Calculated properties

formula; symmetry; case; theory; remark; average volume per atom [Å³/atom]; observed
Si3C2Ge; P3m1; -; PET-MAD-S 1.6 (machine-learned potential); -; 13; -
NiAuSn6Bi2; P2; -; PET-OMat-S (machine-learned potential); -; 26; -
anatase TiO2; I41/amd; +2% uniaxial strain along [001]; GFN1-xTB (tight binding); -; 10; unstrained TiO2 (I41/amd): volume 11.36 Å³/atom (diffraction)
Ta5NbN6; P-62m; -; SevenNet-l3i5 (machine-learned potential); -; 12; -
gallium phosphide (GaP); -; -; DFT (PBEsol); -; 21; volume 20.24 Å³/atom (diffraction)
MgB2CGe; Pmn21; -; PET-OMat-S (machine-learned potential); -; 13; -
Sn4GePb7; Cm; -; WC; -; 38; -
LuMn2Si2; I4/mmm; -; DFT (PBEsol); -; 15; -
MnFeBr6; R3; -; rev-vdW-DF2; -; 26; -
Sn2GeC; Pm; -; DFT (PBE); -; 22; -
rock-salt zirconium nitride; -; -; DFT (LDA); -; 12; volume 11.99 Å³/atom (diffraction)
CuPt-ordered InGaAs2; -; -; PET-OMat-S (machine-learned potential); -; 27; -
InGa2N3; P3m1; -; PET-OMAD-S (machine-learned potential); -; 13; -
Ta2NbN3; P-62m; -; DFT (PBEsol); -; 11; -
Cd2SSe; P3m1; -; revPBE; -; 29; -
BaPbCu4O4; I-4m2; -; MACE-MPA-0+D3(BJ) (machine-learned potential); -; 16; -
fcc ruthenium; -; -; DFT (PBEsol); -; 13; Ru (P63/mmc): volume 13.55 Å³/atom (diffraction)
eta-Cu2In; P63/mmc; -; DFT (PBE); -; 16; -
w-boron nitride; -; -; DFT (LDA); -; 6; BN (F-43m): volume 5.91 Å³/atom (diffraction)
SbGa2P2As; Imm2; -; PET-OMAD-S (machine-learned potential); -; 22; -
Ag3Cu3Sn2; Pm; -; DFT (PBE); -; 17; -
Co3Fe2Ni; Pmm2; -; DFT (PBEsol); -; 11; -
rock-salt GeS; Fm-3m; at 5 GPa; DFT (LDA); -; 17; GeS (Pnma) at ambient pressure: volume 20.48 Å³/atom (diffraction)
La2PtAlSi2; Imm2; -; revPBE; -; 23; -
GeSi3O8; Cmmm; (001) biaxial strain, ε = +1.6%; DFT (PBEsol); -; 8; -
GeInSb3Te7; P3m1; -; DFT (LDA); -; 30; -
zinc metasilicate (ZnSiO3); C2/m; +2% uniaxial deformation along [010]; DFT (LDA); -; 9; unstrained ZnSiO3 (C2/c): volume 11.05 Å³/atom (diffraction)
ZnNi2O4 spinel; -; -; PET-OMat-S (machine-learned potential); -; 10; -
C14 HfFe2; -; -; DFT (PBEsol); -; 13; -
NaFeSn2O6; C2/c; -; MACE-MPA-0 (machine-learned potential); not the ground state; 14; -
FeCoNi2; Pmm2; -; DFT (PBE); -; 11; -
InAlBi2; R3m; (0001) biaxial strain, ε = +1.6%; revTPSS; -; 36; -